IrCoTa2Zr2Si4 (No. 21); PBEsol+SOC; total magnetic moment per atom: 0.12 Bohr magnetons per atom
Ni2Mn (No. 227); DFT-LDA (remark: not the ground state); total magnetic moment per atom: 1.54 Bohr magnetons per atom
Sc4NbV3Si4 (I-42m); DFT (r2SCAN); total magnetic moment per atom: 0.20 Bohr magnetons per atom
FeK2GeTe4 (No. 121); DFT (PBEsol); total magnetic moment per atom: 0.50 Bohr magnetons per atom
Ag4CuRh (No. 47); N12; total magnetic moment per atom: 0.07 Bohr magnetons per atom
B2 TiCo (Pm-3m), +1% biaxial strain in the (110) plane; hybrid DFT (HSE06) (remark: doubtful); total magnetic moment per atom: 0.46 Bohr magnetons per atom
FeLaBa2O6 (No. 225); PBEsol+U (remark: not the ground state); total magnetic moment per atom: 0.30 Bohr magnetons per atom
L21 Fe2MnSi; PBEsol+SOC; total magnetic moment per atom: 0.75 Bohr magnetons per atom; vs experiment: saturation moment per atom = 0.4625 μB (2 K, spontaneous magnetization)
MoTeS4 (No. 10); DFT (r2SCAN); total magnetic moment per atom: 0.33 Bohr magnetons per atom
MnNa2GeS4 (No. 82); HISS; total magnetic moment per atom: 0.00 Bohr magnetons per atom
PrCoSi (P4/nmm); DFT (r2SCAN) (remark: 4f moments left out); total magnetic moment per atom: 0.13 Bohr magnetons per atom
Zn2MnBa2As2O2 (No. 139), +0.5% biaxial strain in the (001) plane; r2SCAN+rVV10; total magnetic moment per atom: 0.54 Bohr magnetons per atom
NiMnCo2B2 (No. 42); r2SCAN+rVV10; total magnetic moment per atom: 1.08 Bohr magnetons per atom
Ga4Mn (No. 229), +2% biaxial strain in the (111) plane, other dimensions held; rMS-RPBEl; total magnetic moment per atom: 0.00 Bohr magnetons per atom
MnSrCs2Br6 (No. 225); DFT-LDA; total magnetic moment per atom: 0.50 Bohr magnetons per atom
Al2Mn5 (No. 166); DFT (r2SCAN); total magnetic moment per atom: 1.81 Bohr magnetons per atom
FeBiB2O6 (No. 148); PBEsol+U (remark: not the ground state); total magnetic moment per atom: 0.50 Bohr magnetons per atom
GaGd3O (No. 221), -1.2% uniaxial strain along [001]; DFT (r2SCAN) (remark: not the ground state); total magnetic moment per atom: 4.43 Bohr magnetons per atom
oxygen (O) (No. 136), at 4.5 GPa; r2SCAN+D3(BJ); total magnetic moment per atom: 1.00 Bohr magnetons per atom
Sm2ZnAl (P4/mmm), on the lattice of Sm2ZnIn; DFT (PBEsol); total magnetic moment per atom: 3.01 Bohr magnetons per atom
ordered Sn0.5Ge0.5MoO4 (No. 44); DFT (PBEsol) (remark: not the ground state); total magnetic moment per atom: 0.29 Bohr magnetons per atom
iron dinitride (FeN2) (No. 58); DFT-LDA; total magnetic moment per atom: 0.02 Bohr magnetons per atom
Mn2CoAl (F-43m), +1% uniaxial strain along [001], other dimensions held; WC; total magnetic moment per atom: 1.88 Bohr magnetons per atom; vs experiment: Mn2CoAl (F-43m): net moment = 0.482 μB/atom (on a polycrystal)
AgCoEr (No. 74); r2SCAN+SOC; total magnetic moment per atom: 1.27 Bohr magnetons per atom
PrSeF (No. 129), on the lattice of PrSF; hybrid DFT (HSE06); total magnetic moment per atom: 0.67 Bohr magnetons per atom
Ni2Co (No. 139), -0.5% biaxial strain in the (001) plane; optB88-vdW; total magnetic moment per atom: 0.97 Bohr magnetons per atom
InZnMoF6 (No. 149); optB86b-vdW+U+SOC; total magnetic moment per atom: 0.33 Bohr magnetons per atom
Zn4Cu2Fe (No. 139); DFT (r2SCAN); total magnetic moment per atom: 0.36 Bohr magnetons per atom
CoNiSi2 (P4mm), on the lattice of PtNiSi2; rMS-RPBEl; total magnetic moment per atom: 0.19 Bohr magnetons per atom
AlB2-type manganese diboride (No. 191), +1.5% uniaxial strain along [1-100], other dimensions held; DFT-LDA; total magnetic moment per atom: 0.00 Bohr magnetons per atom; vs experiment: unstrained MnB2 (AlB2 type, P6/mmm): saturation moment per atom = 0.0833 μB (bulk magnetic measurements)
Co3Mn (No. 221); OFR2; total magnetic moment per atom: 1.40 Bohr magnetons per atom; vs experiment: Co0.75Mn0.25 (alloy, Fm-3m): saturation moment per atom = 0.5 μB (magnetisation)
rhombohedral vanadium sesquioxide, -3% biaxial strain in the (10-10) plane; MGGAC; total magnetic moment per atom: 0.80 Bohr magnetons per atom